DFT results

DFT-r2SCAN predicts that the mercury tantalum oxide Hg$_{2}$Ta$_{2}$O$_{7}$ (C2/c) has a mean atomic volume of 13.1 A^3/atom.
DFT-r2SCAN gives the (101) surface of zirconium nickel silicide ZrNiSi (Pnma) (no spin) a surface energy per unit area of 2.08 J m-2.
optB86b-vdW gives AlSCl (P$\bar{3}$m1) a total magnetic moment per atom of 0.00 Bohr magnetons per atom.
DFT (LDA) gives the nickel boride NiB$_{2}$ (Pmmn) a total magnetic moment per atom of 0.00 Bohr magnetons per atom.
r2SCAN+rVV10 predicts that germanium disulfide (I$\bar{4}$) has a formation energy of -0.35 eV atom⁻¹. Measurements on GeS2 (P21/c) find a formation enthalpy of -125 kJ/mol (at 298 K, by fluorine bomb calorimetry).
an estimate of Ce³⁺'s light (r2SCAN+U ΔSCF and a learned potential's force constants, scaled to measurement) gives Ca3Al3NbSi2O14 (P321) an estimated Ce³⁺ 5d→4f emission energy of 3.27 eV.
r2SCAN+rVV10 predicts that the (0001) surface of silicon carbide (P$\bar{3}$m1) has an ionisation potential from a semi-local functional of 4.46 eV and an electron affinity (semilocal DFT) of 3.91 eV. Measurements on SiC (4H, P63mc) find an electron affinity of 3.1 eV ((0001) face). Measurements on SiC (cubic, F-43m) find an ionisation energy of 7 eV (photoemission threshold).
r2SCAN+rVV10 predicts that the (010) surface of cesium tantalum telluride Cs$_{3}$TaTe$_{4}$ (Pnma) has a surface energy per unit area of 0.22 J m-2.
DFT-r2SCAN predicts that intermetallic Sc$_{2}$HfWOs$_{4}$ (R$\bar{3}$m) has a crystal density of 15.61 g cm⁻³, an E$_{compound}$ − E$_{competing}$ phases of -4 meV atom⁻¹, an E$_{coh}$ per atom of 7.35 eV atom⁻¹ and a density of states at the Fermi level of 0.12 per eV per atom.
DFT-r2SCAN gives the (10$\bar{1}$1) surface of tantalum tungsten nitride TaWN$_{2}$ (P$\bar{6}$m2) a surface energy per unit area of 2.09 J m-2.
DFT-r2SCAN predicts that GaSnSbO6 (P42nm) (elements: metals) has a lowest E$_{f}$ (antisite pair) of 0.25 eV.
DFT-r2SCAN predicts that Ti$_{2}$Ta$_{2}$AlC$_{3}$ MAX phase has a rigidity modulus of 165 GPa and an elastic modulus (E) of 397 GPa.
DFT-r2SCAN predicts that sodalite-type Na$_{4}$Ga$_{3}$Ge$_{3}$O$_{12}$(BH$_{4}$) has a formation energy of -1.65 eV atom⁻¹.
DFT-r2SCAN gives the (011) surface of Sc7Pd39Sn8SiB (Imm2) a surface energy per unit area of 1.38 J m-2.
DFT-r2SCAN gives Cd2Au2O7 (Imma) a formation energy of -0.46 eV atom⁻¹.
DFT-r2SCAN predicts that the (10$\bar{1}$4) surface of cobalt ruthenium phosphide CoRuP$_{2}$ (P6$_{3}$/mmc) (no spin) (remark: perhaps lowered by a distortion) has a surface energy per unit area of 1.00 J m-2.
r2SCAN+rVV10 gives GdMnSc$_{30}$Te$_{16}$S$_{32}$ (Pmm2) (remark: the magnetic order is undecided) a largest site-resolved magnetic moment of 6.97 μ_B, a volume magnetization μ$_{0M}$ of 0.06 T and an E(lowest non-FM order) − E(FM) of -1 meV per magnetic atom.
r2SCAN+rVV10 gives VO(AsO4) (Cc) a formation energy of -1.91 eV atom⁻¹.
r2SCAN+rVV10 predicts that GdSc$_{22}$TiTe$_{12}$S$_{24}$ (Pm) has a rigidity modulus of 33 GPa and an elastic modulus (E) of 83 GPa.
DFT-r2SCAN predicts that He at an interstitial site (He$_\text{i}$) in scandium titanium nitride ScTi$_{8}$N$_{11}$ (P$\bar{1}$) has a binding energy of an extra helium atom to the host lattice of -0.89 eV, a volume occupied by a single inserted He atom of 2.4 Å³ and a He-induced change in net cell magnetic moment (one atom added) of 0.00 μ_B.
DFT-r2SCAN gives the palladium boride Pd$_{3}$B (P6$_{3}$22) a mean atomic volume of 13.3 A^3/atom. As measured, Pd3B (Pnma) has a volume of 12.49 Å³/atom (diffraction).
DFT-HSE06 gives BiV2Te3I (P3m1) a calculated direct band gap of 1.76 eV.
DFT-r2SCAN predicts that the hafnium ruthenium palladium arsenide Hf$_{2}$RuPdAs$_{2}$ (I$\bar{4}$2d) has a calculated direct band gap of 0.50 eV.
r2SCAN+U+rVV10 gives VSbO$_{5}$ (P2$_{1}$/c) a formation energy of -1.88 eV atom⁻¹.
DFT-r2SCAN gives LiGaAlSbO6 (Pna21) a calculated direct band gap of 3.30 eV.
r2SCAN+rVV10 predicts that AgBeAlTe3 (Cc) has a formation energy of -0.39 eV atom⁻¹.
DFT-r2SCAN predicts that the (120) surface of intermetallic BaCaSn$_{2}$ (Pmn2$_{1}$) has a work function φ of 3.33 eV.
DFT-r2SCAN predicts that the (130) surface of SmAu4Si2 (Cmmm) has a work function φ of 4.36 eV.
DFT-r2SCAN predicts that NiPdO3 (P21/c) has a largest site-resolved magnetic moment of 1.53 μ_B, a volume magnetization μ$_{0M}$ of 0.00 T and an E(lowest non-FM order) − E(FM) of -12 meV per magnetic atom.
HSEsol predicts that TlDy$_{15}$O$_{23}$(O$_{2}$) (P1) (remark: 4f levels left out) has a calculated electronic band gap of 4.22 eV.
DFT-PBEsol predicts that intermetallic Ta$_{2}$MoHg (P4/nmm) has a formation energy of 0.15 eV atom⁻¹.
r2SCAN+U predicts that MoCoBa$_{2}$O$_{6}$ (Fm$\bar{3}$m) has a total magnetic moment per atom of 0.00 Bohr magnetons per atom.